Calculated properties

r2SCAN+rVV10 run on La2GaN3 (C2/c) finished: shear modulus = 67 GPa, Young's modulus = 173 GPa
r2SCAN+rVV10 run on Ca3Ni2Sn7 (Cmmm), (021) face, NM calculation finished: work function = 3.3 eV
r²SCAN run on GdNbRu2 (P4/mmm) finished: shear modulus = 61 GPa, Young's modulus = 164 GPa
r²SCAN run on Ni7Ga (Fm-3m) finished: density = 9.23 g/cm³, energy above competing phases = 17 meV/atom, cohesive energy = 4.55 eV/atom, states at Fermi level = 1.05 per eV per atom
r2SCAN+rVV10, at 300 K with vibrations run on Ba2CdTe3 (Pnma) finished: volume at 300 K with vibrations by r2SCAN = 37.95 Å³ per atom [experiment: volume = 37.20 Å³/atom (293 K, diffraction)]
r²SCAN run on Sm2Cu2Cd (P4/mbm), (110) face finished: surface energy = 1.2 J/m2
phonons alone in PBEsol, at 300 K run on Ca2ScPt7P3 (I-4m2) finished: mean free path of electrons at 300 K = 6.8 nm
G0W0@r2SCAN (with r2SCAN's spin-orbit coupling added) run on Mg2CdTe3 (Cc) finished: theoretical least direct gap by G0W0 with spin-orbit coupling = 3.02 eV, theoretical excess of the least direct gap over the band gap by G0W0 with spin-orbit coupling = 0.00 eV
HSE run on CdUO4 (R-3m) finished: magnetic moment = 0.0 μB/atom
r²SCAN run on CdGaON (Pmn2_1) finished: density = 6.59 g/cm³, energy above competing phases = 63 meV/atom, cohesive energy = 3.78 eV/atom
r2SCAN+rVV10 run on CsSbO3 (R-3) finished: formation energy = -1.8 eV/atom
perturbation theory (r2SCAN) run on MgZn4Te5 (P3m1) finished: electronic permittivity, as AMSET was given it = 7.1